compound & space group & case & method & remark & result & experiment \\
\hline
low-temperature phase MnBi & P6₃/mmc, no. 194 & - & PBEsol & - & V/N 22 Å3/atom & volume = 24.50 Å³/atom (diffraction) \\
SnPb₂S₃ & I4/mmm, no. 139 & - & PBE & - & formation energy per atom -0.5 eV/atom & - \\
TiWAl₂Ni₂ & Imm2, no. 44 & - & EAM (force field) & - & V/N 15 Å3/atom & - \\
ZrSnSe₂Te₂ & - & freestanding sheet, uniaxially strained by +1.2% along a shortest lattice vector & PBEsol & doubtful & density of electronic states g(E) within roughly 0.2 eV on either side of the Fermi level 0.305 states/eV per atom; strain energy 0.852 meV atom⁻¹ & - \\
magnesiochromite (MgCr₂O₄) & - & in the unit cell of MgTi₂O₄ & HSE06 & - & magnetic moment 0.9 μ_B/atom & - \\
Hf2ZrS2Se4 & - & sheet, +2.25% uniaxial strain in its plane, at right angles to a shortest lattice vector & CHGNet 0.3.0 (machine-learned potential) & - & lowest zone-center optical phonon frequency (negative if imaginary) 49.04 1/cm & - \\
BaCo₂Bi₂O & P4/mmm, no. 123 & - & MACE-MPA-0 (machine-learned potential) & - & lowest zone-center optical phonon frequency (negative if imaginary) -140.0 1/cm & - \\
CsCl-type MgPd & Pm-3m & - & PBEsol & doubtful & mean carrier speed at the Fermi energy 6.105 10⁵ m/s & - \\